Task: estimate the DFT-PBEsol result for Ba4AsI5 (Immm).
Answer: volume 44.7 Å³/atom

Q: What does DFT-PBEsol give for K6Na6BiSb3 (Cm)?
A: The volume is 35.3 Å³/atom.

Task: estimate the OFR2 result for V2Mn (I4/mmm).
Answer: volume 12.0 Å³/atom

Task: estimate the SOGGA result for Pd12AuSn3 (P4/mmm) ([001] axis strained uniaxially by +1%).
Answer: volume 15.4 Å³/atom

Experimentally, unstrained SiO2 (P3121) has a volume of 12.58 Å³/atom (diffraction).
Task: estimate the Vashishta (force field) result for SiO2 (P6322) (-2% uniaxial strain along [1-100]).
Answer: volume 14.9 Å³/atom

Task: estimate the DFT-PBEsol result for Zr2Pd2Sn (P4/mbm).
Answer: volume 18.9 Å³/atom

Task: estimate the DFT-r2SCAN result for FePd3Pt5 (Imm2) (FM state).
Answer: volume 14.9 Å³/atom

Task: estimate the PET-OMat-S (machine-learned potential) result for CoPtCu6 (P-6m2).
Answer: volume 12.3 Å³/atom